DFT results

PBEsol run on MgZn3O4 in P3m1, +1% biaxial strain in the (11-20) plane finished: V/N = 12.0 Å^3/atom
vdW-DF-C09 run on Ti6AlSiC4 in P-6m2, -0.75% biaxial strain in the (0001) plane finished: D(E) averaged from about 0.4 eV below to about 0.4 eV above EF = 0.310 states/eV per atom
PBE run on ordered Hf0.5Ti0.5N in #59, (001) in-plane biaxial strain of -2% finished: D(E) averaged from about 0.2 eV below to about 0.2 eV above EF = 0.360 states/eV per atom, strain energy = 14.95 meV atom⁻¹, average of the two in-plane principal stresses (tension taken as positive) = -11.36 GPa
HSE06 run on molybdenum(IV) telluride (MoTe2), nanosheet finished: electron affinity χ = 3.48 eV
r2SCAN run on titanium molybdenum silicide (TiMoSi2) in #25 finished: formation energy = -0.36 eV atom⁻¹
r2SCAN run on Si2N2O in Cmc21, +1% biaxial strain in the (100) plane finished: calculated energy band gap = 5.32 eV
GFN1-xTB (tight binding) run on 2H-indium monoarsenide, under 3 GPa finished: V/N = 26.7 Å^3/atom; vs lab value: InAs (F-43m) at ambient pressure: volume 27.79 Å³/atom (diffraction)
PBE run on V3PdHg8 in P4/mmm finished: V/N = 20.1 Å^3/atom
LDA run on SnGe6C in #156 finished: D(E) averaged from about 0.2 eV below to about 0.2 eV above EF = 0.061 states/eV per atom
MS2 run on SnSiO4 in C2, +3% uniaxial strain along [001], other dimensions held finished: calculated lowest direct band-gap energy E_dir = 3.334 eV
r2SCAN run on tin oxide (Sn2O) in #164 finished: V/N = 19.5 Å^3/atom
PBEsol run on hexagonal diamond elemental tin, -3% biaxial (11-20) strain at constant perpendicular cell length (remark: without LO-TO splitting) finished: highest phonon wavenumber at q = 0 (without LO–TO splitting) = 201 cm^-1; vs lab value: Sn (β-Sn, I41/amd): highest zone-centre phonon 126.6 cm⁻¹ (Γ5 mode, zero-pressure value of fit to pressure data, Raman spectroscopy)
rev-vdW-DF2 run on hafnium tungsten sulfide (HfWS4) in #12 finished: mean W-site bond distance (CN = 6) = 2.449 Å
PBE+U run on ScV3ZnO8 in Cc finished: formation energy = -2.69 eV atom⁻¹
SevenNet-l3i5 (machine-learned potential) run on beta-NaFeO2-type magnesium silicon nitride, uniaxial strain ε = +3% along [100] finished: strain energy = 7.247 meV atom⁻¹, axial stress under uniaxial loading (tensile positive) = 7.203 GPa
LDA run on barium titanium niobium oxide (Ba2TiNbO6) in #225 finished: formation energy = -3.44 eV atom⁻¹
PBEsol run on polar orthorhombic zirconium oxide finished: V/N = 11.2 Å^3/atom; vs lab value: volume 11.28 Å³/atom (diffraction)
PBEsol run on strontium manganese iron oxide (Sr2MnFeO6) in #225 finished: highest spin moment of any atom = 2.994 μ_B
PBEsol run on SnSi9C2 in Cm, -2% uniaxial strain along [010] finished: D(E) averaged from about 0.4 eV below to about 0.4 eV above EF = 0.150 states/eV per atom, axial stress under uniaxial loading (tensile positive) = -2.753 GPa
PBEsol run on Ge3SSe2 in #164, under 3 GPa finished: V/N = 19.8 Å^3/atom
PBE run on rutile-type tungsten(IV) oxide finished: V/N = 11.3 Å^3/atom; vs lab value: WO2 (P21/c): volume 11.09 Å³/atom (diffraction)
vdW-DF run on CaF2 in Pmc21 finished: relative energy vs. the Pnma polymorph = 172.6 meV atom⁻¹
optB88-vdW run on WZrS2Te2 in #187 finished: wavenumber of the lowest-lying optical phonon at the Brillouin zone centre (negative if imaginary) = 21.80 cm^-1
LDA run on NiAs-type chromium monoantimonide finished: D(E) averaged from about 0.2 eV below to about 0.2 eV above EF = 0.669 states/eV per atom, average electron speed at the Fermi level = 3.746 10⁵ m/s, spin polarisation near the Fermi level = 26.17 %, highest spin moment of any atom = 2.344 μ_B; vs lab value: ordered moment 2.7 μB (B8_1 (NiAs type), for Cr, given as 2S, below Neel point, neutron diffraction)
PBEsol run on Ti3HfCN3 in R3m, +4.5% biaxial strain in the (0001) plane finished: D(E) averaged from about 0.2 eV below to about 0.2 eV above EF = 0.371 states/eV per atom, strain energy = 63.06 meV atom⁻¹, average of the two in-plane principal stresses (tension taken as positive) = 21.06 GPa
BLYP run on Nb3MoO8 in C222 finished: calculated energy band gap = 0.00 eV
PET-OMAD-S (machine-learned potential) run on Sr-Pt-Zn-Ga compound SrPtZnGa in #160 finished: V/N = 22.2 Å^3/atom
GFN1-xTB (tight binding) run on Ge7C in #215 finished: V/N = 21.3 Å^3/atom
PW91 run on barium iron phosphide (BaFe2P2) in #139, (100) in-plane biaxial strain of -3% finished: D(E) averaged from about 0.2 eV below to about 0.2 eV above EF = 0.471 states/eV per atom
LDA run on ordered W0.25Mo0.75Se2 in #187 finished: calculated energy band gap = 0.69 eV
rigid-ion Morse (force field) run on BaSrZr2O6 in P4/mmm finished: V/N = 14.6 Å^3/atom
PBEsol run on Ga2AlSbAs2 in #44 finished: polycrystalline longitudinal sound velocity = 4.776 km/s, polycrystalline shear wave velocity = 2.736 km/s, ΘD (elastic) = 310.4 K